{"formula": "NiAgIn2", "sg": "P-3m1", "xc": "PBEsol", "calculated E_gap [eV]": 0.0}
{"formula": "rutile GeO2", "sg": "P42/mnm", "xc": "TPSSh", "calculated minimum direct energy gap [eV]": 3.029, "lab value": "band gap = 4.6 eV (rutile, single crystal, spectroscopic ellipsometry)"}
{"formula": "BaCuAs2", "sg": "Cmcm", "case": "biaxially strained by -1.5% in the (001) plane", "xc": "PET-MAD-S 1.6 (machine-learned potential)", "V/N [A^3/atom]": 22}
{"formula": "RbTaSe2", "sg": "P-6m2", "xc": "PET-OMat-S+D3(BJ) (machine-learned potential)", "enthalpy of formation [eV/atom]": -0.9}
{"formula": "GaSiSb", "sg": "P-3m1", "xc": "LDA", "electronic DOS in a window of about ±0.2 eV centered on the Fermi energy [states/eV per atom]": 0.078, "arithmetic mean of the Voigt and Reuss shear moduli [GPa]": 38.43, "Hill-averaged Young's modulus [GPa]": 96.11, "elastic modulus C11 [GPa]": 114.7, "elastic modulus C12 [GPa]": 40.95, "elastic modulus C13 [GPa]": 31.23}
{"formula": "YO2", "sg": "P-1", "xc": "HSE06", "calculated E_gap [eV]": 0.0}
{"formula": "MnGaAl", "sg": "P42/mmc", "xc": "PBEsol", "electronic DOS in a window of about ±0.2 eV centered on the Fermi energy [states/eV per atom]": 0.482, "spin polarization ratio near the Fermi energy [%]": -1.02, "arithmetic mean of the Voigt and Reuss shear moduli [GPa]": 76.16, "Hill-averaged Young's modulus [GPa]": 186.8, "elastic modulus C11 [GPa]": 251.0, "elastic modulus C12 [GPa]": 2.95}
{"formula": "GdGa3O6", "sg": "R3", "case": "uniaxial [0001] strain of -2.4%", "xc": "PET-OMat-S (machine-learned potential)", "V/N [A^3/atom]": 11}